Simulation summary

## Ge2Sb2Te5 (GST) [Cm, No. 8]
PET-OMAD-S (machine-learned potential) results
atomic volume: 29.8 A^3/atom

## IrCo3 [R-3m, No. 166]
r²SCAN results
electronic density of states near the Fermi level (within about 0.2 eV): 0.900 states/eV per atom
average v_F: 3.865 10⁵ m/s
spin polarization around the Fermi energy: -65.27 %
largest atomic spin magnetic moment: 2.013 μB

## L12 Ni3Fe [Pm-3m, No. 221]
EAM (force field) results
atomic volume: 10.4 A^3/atom
experimental value: volume = 11.14 Å³/atom (diffraction)

## MnRh2O4 [Fd-3m, No. 227], applied [001]–[110] shear of +6.75%
PBE0 results
calculated band gap: 3.46 eV